Computed values

Tb3CuSnSe7 (space group P63) was studied in r2SCAN meta-GGA (remark: 4f levels left out), where its theoretical least direct gap equals 1.38 eV.
Within HSE06 hybrid DFT, CaAgAs (space group P-62m) is found to have a volume of 21.6 Å³/atom. Experimentally, it has a volume of 21.32 Å³/atom (diffraction).
Within r2SCAN meta-GGA, cubic TlLiGe (space group F-43m) is found to have a share of sunlight that a flat surface absorbs of 51 %, a plasmonic quality −ε1/ε2 at 250 nm of 1.22, a reflectance at 250 nm of 66 %, a transmittance of daylight through a film 10 nm thick of 26 %, a contrast of the reflectance between polarisations at 250 nm of 0 points and a ratio of the second-greatest to the greatest of the three principal plasma energies of 1.
Within HSE06 hybrid DFT, tetragonal AlGaPt2Ta2 (space group P-4m2) (remark: without LO-TO splitting) is found to have a highest zone-center phonon of 321 cm-1.
Within r2SCAN meta-GGA, LiAlF4 (space group C2/c) (temperature: 300) is found to have a share of the heat-carrying phonons' scattering that is by four-phonon collisions at 300 K by the Boltzmann equation in r2SCAN of 14 % and a free path beyond which half of the heat is carried at 300 K by the Boltzmann equation in r2SCAN of 6.9 nm.
Within r2SCAN+rVV10, chalcopyrite-type LiPN2 is found to have a density of 2.97 g/cm³, an energy above competing phases of -216 meV/atom and a cohesive energy of 4.70 eV/atom.
tetragonal Ni2TbP2 (space group I4/mmm) was studied in DFT (PBEsol), where its mean linear thermal expansion at 300 K in the full quasi-harmonic approximation by PBEsol equals 12.5 10⁻⁶/K and its share of the other modes' expansion at 300 K that stiffening modes cancel, by PBEsol equals 0.0 %.
Within PBEsol, harmonic, rhombohedral Sc2ON (space group R-3m) (element: Sc) is found to have a root-mean-square displacement of Sc along one axis at 298 K by PBEsol of 0.056 Å.
monoclinic CsSbS2 (space group C2/c) was studied in HSE06 hybrid DFT, where its theoretical band gap equals 2.62 eV.
Within r2SCAN meta-GGA, rhombohedral PaBiBa2O6 (space group R-3) is found to have an electrons' least distance to the next band, among the states near their edge of 0.44 eV, a holes' least distance to the next band, among the states near their edge of 1.19 eV, a distance from the electrons' edge to the other spin's of 0.00 eV and a distance from the holes' edge to the other spin's of 0.00 eV.
Within r2SCAN+rVV10, Cs4Ag3AuI8 (space group Pm) is found to have a density of 5.33 g/cm³, an energy above competing phases of 39 meV/atom and a cohesive energy of 2.74 eV/atom.
hexagonal BeTe (space group P6_3mc) was studied in r2SCAN meta-GGA, where its density equals 5.01 g/cm³, its energy above competing phases equals -463 meV/atom and its cohesive energy equals 3.50 eV/atom. Measurements on BeTe (F-43m) find a cohesive energy of 661 kJ/mol (heats of formation). Measurements on BeTe (zincblende, F-43m) find a density of 5.1 g/cm³.